formula  symmetry  system  functional  calculated energy band gap [eV]  measured
hexagonal Ni₅Fe  P6̄2m, hexagonal  -  LDA  0.00  -
tetragonal Ga₄Pb₄GeS₁₂  P4̄2₁c, tetragonal  -  DD-PBE0  3.19  band gap 2.35 eV (tetragonal, approximate)
tetragonal RuBa₂LiO₆  I4/mmm, tetragonal  on the lattice of LiSr2RuO6  WC  0.00  -
trigonal ordered GaSi₀.₅Ge₀.₅O₃  P31m, trigonal  at 6 GPa  DSH  6.49  -
In2AlGa3Se6  P1  P1 order  HSE06+D3(BJ)  1.65  -
CoI3  C2/m  -  PBEsol+DMFT  0.52  -
orthorhombic ordered Mg₀.₆Hg₀.₄Se₀.₄Te₀.₆  Imm2, orthorhombic  -  vdW-DF-C09  0.96  -
tetragonal Cu₂Ta  I4/mmm, tetragonal  -  HSEsol  0.00  -
trigonal Al₃Cu₂Ag  P3̄m1, trigonal  -  MVS  0.00  -
rhombohedral Zn₃Co₂Fe₃  R3m, rhombohedral  at 3 GPa  r²SCAN  0.00  -
orthorhombic FeTi₄Zr₂As₂  Amm2, orthorhombic  -  r²SCAN  0.00  -
trigonal ordered Mg₀.₅Zn₁.₅CoSi  P3m1, trigonal  -  OFR2  0.00  -
Zr12AlGaO2  R-3  -  r²SCAN  0.00  -
Cd6Ni  R-3  -  HSE  0.00  -
cubic SnSTe  F4̄3m, cubic  on the lattice of ReSTe  HSEsol  0.00  -
monoclinic CH₄N₂S  P2₁/c, monoclinic  at 4 GPa  vdW-DF3-opt1  3.96  -
rhombohedral Ru₂Ge₃  R3̄c, rhombohedral  +1% biaxial strain in the (10-10) plane, other dimensions held  HSE  0.91  unstrained Ru2Ge3 (high-temperature, P-4c2): band gap 0.34 eV (thermal gap)
chalcopyrite-type CuPN₂  -  -0.8% biaxial strain in the (100) plane  QSGW  3.87  -
rhombohedral InCdSbTe  R3m, rhombohedral  -  PBEsol0  1.50  -
orthorhombic Sr₃SiO  Pnma, orthorhombic  +2.25% shear strain between [100] and [010]  HSE  0.84  Sr3SiO (Pnma): optical gap 0.84 eV (from a Tauc plot for a direct gap, at room temperature, by diffuse reflectance, on a pressed powder)
rhombohedral PdPt₃Te₈  R3̄m, rhombohedral  -  BEEF-vdW  0.00  -
SrRuO3  Pnma  -  r²SCAN  0.00  band gap 0 eV (a metal, no gap)
trigonal Mo₂WSe₄Te₂  P3m1, trigonal  +3.6% uniaxial strain along [11-20]  HSE06+D3  0.67  -
NiCrF5  C2/c  -  PBEsol+DMFT  3.35  -